Calculated properties

Within LDA, the (100) surface of HfSnO4 [Cmmm] (10.1 Å film) is found to have an ionization energy of 7.5 eV.

L12 PtNi<sub>3</sub> [Pm-3m, no. 221] was studied in PBE, where its lattice constant a equals 3.655 Å. Experiment gives it a = 3.646 Å (295 K).

Within PBE, MnCdTe<sub>2</sub> (11-20) [R3m, no. 160] (slab thickness = 6.9 Å) (remark: not the ground state) is found to have an electron affinity of 4.4 eV.

AlNb (11-20) [P-6m2, no. 187] (slab thickness = 5.9 Å) was studied in PET-OMat-S (machine-learned potential), where its surface energy equals 1.7 J/m2.

Within PBEsol, Zn<sub>3</sub>Hg<sub>3</sub>Te<sub>5</sub>Se [P31m, no. 157] is found to have an energy of mixing from HgZnSe2 and HgZnTe2 in the P3m1 structure of 9.538 meV/atom.

Within r2SCAN+D3(BJ), GaIn<sub>3</sub>Se<sub>3</sub>S [P3m1, no. 156] is found to have a theoretical widest gap near the Fermi level of 0.816 eV and a theoretical gap between filled and empty levels of 0.816 eV.

zinc-blende CdS [F-43m] was studied in PBEsol, where its birefringence (extraordinary less ordinary index) equals 0.000. In experiments on CdS (hexagonal, P63mc), the size of the birefringence is 0.023 (at 589 nm).

Ni<sub>5</sub>Co<sub>4</sub>Fe<sub>3</sub> [Pmmm, no. 47] was studied in r2SCAN, where its density of states within about 0.4 eV of the Fermi level equals 0.658 states/eV per atom, its spin polarisation near the Fermi level equals -58.43 % and its largest spin moment on one atom equals 3.063 μB.

iron palladium [R-3m, no. 166] was studied in AM05, where its density of states within about 0.2 eV of the Fermi level equals 0.953 states/eV per atom, its mean Fermi velocity equals 3.613 10⁵ m/s, its spin polarisation near the Fermi level equals -69.59 % and its largest spin moment on one atom equals 2.975 μB. In experiments on FePd (CuAuI type, P4/mmm), the ordered moment is 2.85 μB (for Fe).

A free-standing 2D crystal of germanium phosphide [C2/m, no. 12] (2 layers thick) was studied in PBE+D3, where its electron affinity equals 4.4 eV.

Within BLYP, an O atom occupying a N lattice site (O<sub>N</sub>) in NbTaCN [P3m1, no. 156] (doped with 25% oxygen) is found to have a density of states within about 0.4 eV of the Fermi level of 0.438 states/eV per atom.

The neutral In vacancy (V<sub>In</sub>) in cadmium indium selenide [P-42m, no. 111] (28-atom supercell, elemental reference states) was studied in PBE, where its formation energy equals 3.3 eV.

Within PBE+D3(BJ), a Hg atom occupying an In lattice site (Hg<sub>In</sub>) in GaInTe<sub>2</sub> [P-6m2, no. 187] (1 out of 8) is found to have a substitution energy of 0.6 eV.

Within r2SCAN, a P atom occupying a S lattice site (P<sub>S</sub>) (next to 1 Ca and 3 Cd) in Ca<sub>2</sub>HgCdS<sub>4</sub> [P3m1, no. 156] (doped with 25% phosphorus) (remark: doubtful: the moment doesn't fit the electron count, so bands are partly filled on this k-mesh) is found to have a net spin moment of the cell of 0.669 μB and a largest spin moment on one atom of 0.369 μB.

A free-standing 2D crystal of CdI2-type hafnium diselenide (1L) was studied in PBE, where its theoretical band gap equals 0.5 eV. In the lab, bulk HfSe2 (P-3m1) shows a band gap of 1.1 eV.

Within PBE+D3(BJ), a free-standing 2D crystal of NbSSe [P-3m1, no. 164] (1L) is found to have a mean distance to the nearest neighbour of 2.512 Å, a height between the outermost atoms of 3.244 Å and a lattice constant a of 3.373 Å.

A free-standing 2D crystal of GaIn<sub>2</sub>SeS<sub>3</sub> [P3m1, no. 156] (1L) was studied in r2SCAN+D3(BJ), where its cleavage energy equals 0.3 J/m2.

Bi<sub>4</sub>Se<sub>5</sub>Te [C2/m, no. 12] was studied in PBE+D3(BJ), where its mean distance from Se to its 3 nearest neighbours equals 2.917 Å.

A free-standing 2D crystal of antimony selenide [Pnma, no. 62] (2 layers thick) was studied in LDA, where its electron affinity equals 4.4 eV. When Sb2Se3 (Pnma) is measured, the electron affinity is 4.15 eV.

SnGeBi4Te8 [Cm] was studied in PBE0@PBE (remark: doubtful: the step to a band edge, which was taken from another method's bands, may not hold here), where its theoretical band gap equals 0.6 eV.

Within PBEsol, molybdenum (110) (slab thickness = 8.9 Å) (remark: doubtful: it includes the strain energy of another functional's geometry) is found to have a surface energy of 3.2 J/m2. In experiments on Mo (bcc, Im-3m), the mean surface energy is 2.2 J/m².

A Bi atom occupying a Se lattice site (Bi<sub>Se</sub>) (next to 1 Hf and 2 Ti) in TiHfS<sub>2</sub>Se<sub>2</sub> [Pm, no. 6] (1 out of 8) was studied in LDA, where its density of states within about 0.4 eV of the Fermi level equals 0.408 states/eV per atom.

The neutral Li vacancy (V<sub>Li</sub>) (site 3 of 6) in MgLi<sub>11</sub> [P-6m2, no. 187] (calculated in a cell of 48 atoms) was studied in PBE, where its density of states within about 0.4 eV of the Fermi level equals 0.455 states/eV per atom.

A neutral O interstitial (O<sub>i</sub>) in Nb<sub>5</sub>CN<sub>4</sub> [I4/m, no. 87] (calculated in a cell of 30 atoms) was studied in r2SCAN, where its density of states within about 0.4 eV of the Fermi level equals 0.359 states/eV per atom.

Within optB86b-vdW, a Sb atom occupying a Se lattice site (Sb<sub>Se</sub>) (site 1 of 4) in Mo<sub>2</sub>WNbSe<sub>8</sub> [Pmm2, no. 25] (1 out of 16) is found to have a density of states within about 0.4 eV of the Fermi level of 0.300 states/eV per atom.

GaLaBaO<sub>4</sub> (100) [I4mm, no. 107] (slab thickness = 4.0 Å) was studied in PBE, where its theoretical band gap equals 2.5 eV.

tantalum pentoxide (010) [Cmmm, no. 65] (slab thickness = 6.6 Å) was studied in PBE, where its ionization energy equals 5.6 eV.

rutile germanium dioxide (110) (slab thickness = 12.7 Å) was studied in r2SCAN (remark: doubtful: it includes the strain energy of another functional's geometry), where its surface energy equals 1.1 J/m2.

HfZrSe2Te2 [Pm] was studied in PBE+D3(BJ), where its formation energy equals -1.1 eV/atom.

Within AM05, diamond cubic Si [Fd-3m] is found to have a bulk modulus of 93 GPa. Experiment gives Si (Fd-3m) a bulk modulus of 97.83 GPa (single crystal, from single-crystal elastic constants).

The (001) surface of Nb5Te4 [I4/m] (5.4 Å film) was studied in PBE, where its work function equals 4.0 eV.

ZrHfCN (110) [P4/mmm, no. 123] (slab thickness = 4.6 Å) was studied in PBE, where its surface energy equals 1.6 J/m2.